r²SCAN gives CuFeNbO4 in P4322 a maximum site-projected spin moment of 3.600 μ_B.
GGA-PBEsol gives TiVO3 in R3c a maximum site-projected spin moment of 1.019 μ_B.
GGA-PBEsol predicts that BeCe2As2Te in P-6m2 (at 6 GPa) has a maximum site-projected spin moment of 0.721 μ_B.
PBE+U gives NiVNb2O8 in Cm a maximum site-projected spin moment of 1.780 μ_B.
PBE+D3(BJ) gives HfVSe4 in P2/m (+0.75% biaxial strain in the (100) plane) a maximum site-projected spin moment of 1.252 μ_B, a strain energy of 0.906 meV atom⁻¹ and an average in-plane normal stress (+ tensile, − compressive) of 0.949 GPa.
GGA-PBE gives MnZrO3 in R-3 a maximum site-projected spin moment of 4.401 μ_B.
AM05 gives Sr2HfMnO6 in I4/m a maximum site-projected spin moment of 2.563 μ_B.
r2SCANh+D4 gives PaBr4 in I41/amd a maximum site-projected spin moment of 0.956 μ_B.
HSE03 gives sodium chromite in C2/m a maximum site-projected spin moment of 2.895 μ_B.
PBE+U predicts that K2V5O13 in I4mm has a maximum site-projected spin moment of 0.970 μ_B.
SCAN gives beta-MnO2 in P42/mnm (+6.75% shear strain between [100] and [001]) a maximum site-projected spin moment of 2.588 μ_B. In the lab, unstrained MnO2 (P42/mnm) shows an ordered moment of 2.34 μB (for Mn).
GGA-PBE gives Fe3AlSi in Pm-3m a maximum site-projected spin moment of 2.053 μ_B.
r²SCAN gives TlCrOF3 in P2_1 a maximum site-projected spin moment of 2.310 μ_B.
PBE+U gives AgFeZrO4 in Pnma a maximum site-projected spin moment of 4.300 μ_B.
PBE+U predicts that CaMnGeO5 in C2/c has a maximum site-projected spin moment of 3.110 μ_B.
GGA-PBEsol gives B2 MnPd in Pm-3m (+1.5% biaxial strain in the (001) plane, other dimensions held) (remark: doubtful: the cells may differ in a second way, such as a distortion that only some of them made, so their differences needn't come from the stated change) a maximum site-projected spin moment of 3.831 μ_B. Experiment gives unstrained MnPd (CuAuI type, P4/mmm) an ordered moment of 4.4 μB (for Mn, 298 K, neutron diffraction).
GGA-PBEsol gives MnP-type iron monophosphide (+1.5% biaxial strain in the (001) plane) a maximum site-projected spin moment of 0.601 μ_B, a strain energy of 6.370 meV atom⁻¹ and an average in-plane normal stress (+ tensile, − compressive) of 6.033 GPa. Experiment gives unstrained FeP (MnP type, Pnma) an ordered moment of 0.41 μB (for Fe, double-helix order).
HSE06 gives manganese ditelluride in Fd-3m a maximum site-projected spin moment of 3.913 μ_B. Measurements on MnTe2 (pyrite, Pa-3) find an ordered moment of 5 μB (for Mn).
GGA-PBE predicts that MnPt3O8 in C2/m (-1.5% biaxial strain in the (001) plane) has a maximum site-projected spin moment of 2.646 μ_B, a strain energy of 4.063 meV atom⁻¹ and an average in-plane normal stress (+ tensile, − compressive) of -3.941 GPa.
PBE+U predicts that CaNiVO4 in Pmmn has a maximum site-projected spin moment of 1.750 μ_B.
revPBE predicts that a sheet of VTe2 (on the lattice of WTe2) has a maximum site-projected spin moment of 1.018 μ_B.
HSE06 predicts that HfVO4 in P-4m2 (at 20 GPa) has a maximum site-projected spin moment of 1.019 μ_B.
GGA-PBE gives a sheet of CrPSe4 (on the lattice of CrPS4) a maximum site-projected spin moment of 2.664 μ_B.
RPBE predicts that SrMnSbF in P4/nmm (+3% uniaxial strain along [001]) has a maximum site-projected spin moment of 3.499 μ_B.